Computed values

According to PBEsol, the (100) facet of TiNbMoCo intermetallic (Imm2) (9.6 Å thin film) has an electronic DOS in a window of about ±0.2 eV centered on the Fermi energy of 1.231 states/eV per atom.
At the r2SCAN level, a neutral vacant Ni site in Co₂NiAl₃ intermetallic (P3m1) (supercell of 54 atoms) shows an electronic DOS in a window of about ±0.4 eV centered on the Fermi energy of 0.558 states/eV per atom and a spin polarization near E_F of -41.14 %.
According to PBEsol, the (100) facet of CsO₂Cl (Cmcm) (12.9 Å thin film) has an E_vac − E_VBM of 4.68 eV.
At the HSE06 level, t-Na₃SbS₄ shows a calculated widest DOS gap near the Fermi level E_F of 3.173 eV and a calculated ε(lowest unoccupied) − ε(highest occupied) of 3.173 eV.
According to SOGGA, Ti3Nb2W2N7 (P3m1) has an electronic DOS in a window of about ±0.4 eV centered on the Fermi energy of 0.377 states/eV per atom.
At the r2SCAN level, a B atom occupying an Al lattice site in tungsten aluminum oxide WAlO₄ (C2/m) (1 in every 8 substituted) shows a cell parameter a of 9.171 Å, a lattice constant b of 5.673 Å, a cell length c of 4.621 Å, an average nearest-neighbor distance at the 6-coordinate dopant site of 2.043 Å and an atomic volume change ΔΩ/Ω_0 of 1.128 %.
Experimentally, Ba2SiO4 (Pnma) has a volume of 15.84 Å³/atom (diffraction). According to r2SCAN, Ba₂SiO₄ (P2₁/m) has a mean atomic volume of 17.7 A^3/atom.
According to HSE06, Co substituting for Fe in NaLa2FeO6 (R-3) (1 in 4) (remark: doubtful) has a calculated widest DOS gap near the Fermi level E_F of 2.081 eV.
According to PBEsol, an As atom occupying a N lattice site (next to 2 Mg and 4 Zr) in magnesium zirconium nitride MgZr₃N₄ (I4/mmm) (1 in every 20 substituted) has an electronic DOS in a window of about ±0.4 eV centered on the Fermi energy of 0.219 states/eV per atom.
According to r2SCAN+rVV10, an As atom occupying a P lattice site in CrPS₄ (C2/m) (1 in every 6 substituted) has a M_tot per cell of 18 μ_B and a highest spin magnetic moment among all atomic sites of 2.846 μ_B.
According to r2SCAN, the (100) facet of SrRhZn intermetallic (P4/nmm) (11.2 Å thin film) has a vacuum work function of 2.93 eV.
At the PBEsol level, a Zn atom occupying a Co lattice site in inverse Heusler Mn₂CoGe (F4̄3m) (doped with 25% zinc) (remark: doubtful) shows a cell parameter a of 5.706 Å, an average nearest-neighbor distance at the 8-coordinate dopant site of 2.518 Å and an atomic volume change ΔΩ/Ω_0 of 3.150 %.
According to PBEsol, Sc₅GeS₄ (I4/m) has a lowest optical phonon frequency at Γ (imaginary shown as negative) of 117.8 cm⁻¹.
At the RS-DDH level, the barium nickel oxide Ba₃NiO₄ (R3̄c) shows a calculated widest DOS gap near the Fermi level E_F of 3.675 eV, a calculated ε(lowest unoccupied) − ε(highest occupied) of 3.675 eV and a highest spin magnetic moment among all atomic sites of 1.485 μ_B.
At the r2SCAN level, CoCuSnBi intermetallic (P3m1) shows a mean atomic volume of 18.7 A^3/atom.
At the r2SCAN+SOC level, S substituting for P in Ti4CP2N (P-3m1) (1 in 8) shows a ΔE_sub of -1.14 eV.